Calculated properties

| formula | symmetry | case | functional | remark | result | lab value |
|---|---|---|---|---|---|---|
| N3SO2F | Cc | - | r2SCAN+rVV10 | - | depth of the in-gap state of the self-trapped hole 1.42 eV; hole self-trapping energy 0.53 eV | - |
| cubic In$_4$GeS$_4$ | Pa$\bar{3}$ | (111) surface, another termination | r2SCAN | may be polar | specific surface energy 0.65 J m-2 | - |
| hexagonal TaCo$_3$ | P6$_3$/mmc | H interstitial | r2SCAN | - | binding energy (BE) of one additional H atom 0.31 eV; relaxation volume of one H interstitial 0.9 Å^3; change in total cell magnetisation on addition of one hydrogen atom -0.98 μ_B; loss of net moment upon insertion of a single hydrogen atom 0.98 μ_B | - |
| hexagonal BaZn(BO$_3$)F | P$\bar{6}$ | - | HSE06 | - | theoretical electronic band gap 5.47 eV | optical gap = 5.56 eV (UV cut-off) |